When Cs2ZrCl6 (Fm-3m) is measured, the optical gap is 4.77 eV (nanostructure, UV-visible absorption onset). GW (G0W0 from r2SCAN) gives Cs2ZrCl6 [Fm-3m] a computed min. direct gap of 6.52 eV, a QP renormalization factor Z$_{VBM}$ of 0.78, a Z$_{CBM}$ of 0.80, a computed electronic band gap E$_g$ with SOC included of 6.48 eV and a computed direct gap E$_g$,dir with spin-orbit coupling included of 6.48 eV.

HSE predicts that K2PrZr(PO4)3 [P213] (remark: 4f levels left out) has a computed min. direct gap of 6.44 eV.

HSE predicts that Y$_2$TbLi$_3$Se$_6$ [C2/m, no. 12] (remark: 4f levels left out) has a computed min. direct gap of 2.96 eV.

HSE gives Fe$_4$Sr$_4$O$_{11}$ [Cmmm, no. 65] a computed min. direct gap of 1.87 eV.

HSE gives Hf$_2$ZnNaF$_{11}$ [C2/m, no. 12] a computed min. direct gap of 8.93 eV, a computed electronic band gap E$_g$ with SOC included of 8.90 eV and a computed direct gap E$_g$,dir with spin-orbit coupling included of 8.93 eV.

r²SCAN gives K2TbTmO4 [P2/m] (remark: 4f levels left out) a computed min. direct gap of 4.51 eV.

HSE predicts that C8H8EuNO9 [P-1] has a computed min. direct gap of 2.71 eV.

HSE gives lithium orthoantimonate [P2/c, no. 13] a computed min. direct gap of 5.25 eV, a computed electronic band gap E$_g$ with SOC included of 5.15 eV and a computed direct gap E$_g$,dir with spin-orbit coupling included of 5.25 eV.

HSE predicts that C$_9$H$_{10}$O$_2$ [P2$_1$, no. 4] has a computed min. direct gap of 5.09 eV and a computed electronic band gap E$_g$ with SOC included of 5.09 eV.

HSE gives Nb$_2$PmCs$_3$O$_8$ [P$\bar{3}$m1, no. 164] (remark: 4f levels left out) a computed min. direct gap of 5.95 eV.

HSE predicts that Cr$_3$Zn$_2$O$_8$ [P6$_3$mc, no. 186] has a computed min. direct gap of 1.97 eV.

r2SCAN+rVV10 predicts that Nb$_3$SIBr$_6$ [P3m1, no. 156] has a computed min. direct gap of 0.93 eV and a computed electronic band gap E$_g$ with SOC included of 0.93 eV.